{"formula": "orthorhombic Pt3Zn5", "sg": "Pmm2", "case": "(001) biaxial strain, ε∥ = +1.5%, ε⊥ = 0", "xc": "DFT-PBE", "density of electronic states g(E) within roughly 0.2 eV on either side of the Fermi level [states/eV per atom]": 0.343, "elastic strain energy [meV per atom]": 5.754, "average in-plane normal stress (+ tensile, − compressive) [GPa]": 4.242}
{"formula": "orthorhombic AlAsGa2P2", "sg": "Imm2", "xc": "DFT-PBEsol", "remark": "doubtful", "CBM effective mass [m₀]": 0.35}
{"formula": "TiTaMn4", "sg": "C2/m", "xc": "DFT-PBE", "unit-cell parameter a [Å]": 8.235, "lattice parameter b [Å]": 4.784, "unit-cell edge length c [Å]": 7.864, "β (conventional cell) [°]": 90.00}
{"formula": "stannite CZGeSe", "sg": "I-42m", "xc": "PET-MAD-S 1.6 (machine-learned potential)", "mean atomic volume [Å³/atom]": 21.8, "expt.": "volume = 21.73 Å³/atom (diffraction)"}
{"formula": "TaNbP2", "sg": "P-6m2", "xc": "DFT-PBE", "remark": "doubtful", "density of electronic states g(E) within roughly 0.2 eV on either side of the Fermi level [states/eV per atom]": 0.670}
{"formula": "ZrTe5", "case": "sheet, +1.6% biaxial strain in its plane", "xc": "WC", "theoretical VBM–CBM gap [eV]": 0.00}
{"formula": "monoclinic ordered Ba0.25Ca1.75ZnS3", "sg": "Pm", "xc": "DFT-PBEsol", "CBM effective mass [m₀]": 0.52}
{"formula": "hexagonal IPW", "sg": "P-6m2", "xc": "MACE-MPA-0 (machine-learned potential)", "remark": "doubtful: it includes the strain energy of another functional's geometry", "ΔHf [eV/atom]": 0.31}
{"formula": "tetragonal AsBaCdF", "sg": "P4/nmm", "case": "+1% [001] uniaxial strain", "xc": "DFT-PBEsol", "remark": "doubtful", "static εr": 19.4}
{"formula": "orthorhombic AsPSnZn", "sg": "Pmm2", "case": "-0.5% [010] uniaxial strain", "xc": "PET-OMat-S (machine-learned potential)", "remark": "without LO-TO splitting", "highest-frequency Γ mode without LO–TO splitting [1/cm]": 302}
{"formula": "WMoCo6", "sg": "P-6m2", "case": "-2% uniaxial strain along [11-20]", "xc": "vdW-DF2", "net magnetization [μB/atom]": 0.23}
{"formula": "VOSe", "sg": "Cmmm", "case": "-3.6% uniaxial strain along [100], other dimensions held", "xc": "DFT-PBEsol", "average nearest-neighbor distance [Å]": 2.061, "shortest Se nearest-neighbour distance [Å]": 2.430, "longest Se bond length in the first coordination shell [Å]": 2.513}